Calculated properties

At the HSE06@PBE level, Zn₂SSe (R3m, #160) shows a calculated energy band gap of 2.60 eV.
At the GW (G0W0@PBEsol) level, NbNO (I41md) (at 8 GPa) shows a calculated energy band gap of 1.82 eV. Experiment gives NbNO (P21/c) a band gap of 2.1 eV (film).